DFT results

When CaCd₂GeSi [#107] is calculated with BLYP, the V/N is 25 Å³ per atom. We ran DFT (LDA) on ordered K₀.₅Li₀.₅F [#166] and found that its V/N is 18 Å³ per atom. We ran DFT (r2SCAN) on β1-Cu₃Al [#225] (uniaxially strained by +0.75% along [111]) and found that its V/N is 12 Å³ per atom. When KBeSb [#187] is calculated with PET-MAD-S 1.6+D3(BJ) (machine-learned potential), the V/N is 27 Å³ per atom. We ran WC on rock-salt BaTe [#225] and found that its V/N is 42 Å³ per atom. Measurements on it find a volume of 42.62 Å³/atom (diffraction). When Ba₂ZnF₆ [#164] (uniaxially strained by +1.5% along [0001]) is calculated with SevenNet-0 (machine-learned potential), the V/N is 15 Å³ per atom. We ran DFT (PBEsol) on Ba₄AsTe₂I [#139] and found that its V/N is 41 Å³ per atom. When Mg3BN3 [P4/mmm] (+3% biaxial strain in the (001) plane) is calculated with DFT (PBEsol), the V/N is 11 Å³ per atom. Measurements on unstrained Mg3BN3 (P63/mmc) find a volume of 12.46 Å³/atom (diffraction). When ordered Cd₀.₂₅Mg₀.₅Zn₀.₂₅Se₀.₂₅Te₀.₇₅ [#38] is calculated with hybrid DFT (HSE06), the V/N is 31 Å³ per atom. We ran hybrid DFT (HSE06) on NbRu₃ [#194] and found that its V/N is 14 Å³ per atom. We ran DFT (PBEsol) on TaMoRu₄Pt₂ [#139] and found that its V/N is 14 Å³ per atom. We ran PET-MAD-S 1.6 (machine-learned potential) on MgTe [#216] (uniaxially strained by +2% along [001]) and found that its V/N is 34 Å³ per atom. Measurements on unstrained MgTe (P63mc) find a volume of 33.00 Å³/atom (diffraction). When ordered ZnSn₀.₅Si₀.₅O₃ [#146] is calculated with SevenNet-l3i5+D3(BJ) (machine-learned potential), the V/N is 10 Å³ per atom. We ran MACE-MPA-0 (machine-learned potential) on D022 VPd3 [I4/mmm] (+1% biaxial strain in the (001) plane) and found that its V/N is 15 Å³ per atom. In experiments on unstrained VPd3 (I4/mmm), the volume is 14.34 Å³/atom (diffraction). When LaNi₂P₂ [#139] ((001) in-plane biaxial strain of +1%) is calculated with r2SCAN+SOC, the V/N is 16 Å³ per atom. In the lab, unstrained LaNi2P2 (I4/mmm) shows a volume of 15.47 Å³/atom (diffraction). We ran DFT (r2SCAN) on ZrSc₂Pt₃Pd₃In₃ [#44] ((100) in-plane biaxial strain of -2%) and found that its V/N is 17 Å³ per atom. When RbLiMgSe2 [I-4m2] is calculated with DFT (PBEsol), the V/N is 25 Å³ per atom. When ordered Ba₀.₅Sr₀.₅NbO₃ [#225] (under an applied pressure of 7.5 GPa) is calculated with DFT (r2SCAN), the V/N is 13 Å³ per atom. We ran DFT (LDA) on ordered Ga₀.₇₅Al₀.₂₅P₀.₂₅As₀.₇₅ [#25] ((001) in-plane biaxial strain of +1%) and found that its V/N is 22 Å³ per atom. When Au₄Si [#229] is calculated with hybrid DFT (HSE06), the V/N is 20 Å³ per atom. We ran DFT (r2SCAN) on BAl₃N₂P₂ [#156] and found that its V/N is 14 Å³ per atom. When RbYSTe [#160] is calculated with vdW-DF-cx, the V/N is 31 Å³ per atom. When Rb₂BeO₂ [#72] is calculated with hybrid DFT (HSE06), the V/N is 18 Å³ per atom. When SO₂ [#15] is calculated with optPBE-vdW, the V/N is 14 Å³ per atom. Measurements on SO2 (Aea2) find a volume of 18.45 Å³/atom (143 K, diffraction). When CsRbGeCl₄ [#107] (uniaxially strained by -1% along [110]) is calculated with DFT (PBEsol), the V/N is 32 Å³ per atom. When Tl2ZrF6 [P-3m1] (+3% biaxial strain in the (0001) plane) is calculated with vdW-DF2, the V/N is 19 Å³ per atom. When PbSi₇C₈ [#216] is calculated with DFT (r2SCAN), the V/N is 11 Å³ per atom. We ran DFT (PBEsol) on FrTl2NbSe3S [Cm] and found that its V/N is 33 Å³ per atom. When Nb10SnPb [C2/m] (-2.25% uniaxial strain along [100]) is calculated with DFT (LDA), the V/N is 18 Å³ per atom. When NbPdSi [#194] is calculated with DFT (r2SCAN), the V/N is 15 Å³ per atom. We ran GAM on Ba₂Cd₂P₂O [#139] and found that its V/N is 26 Å³ per atom. When CuAu-ordered CuInS2 [P-4m2] (-1% biaxial strain in the (001) plane) is calculated with PET-MAD-S 1.6+D3(BJ) (machine-learned potential), the V/N is 21 Å³ per atom. As measured, unstrained CuInS2 (I-42d) has a volume of 21.04 Å³/atom (diffraction).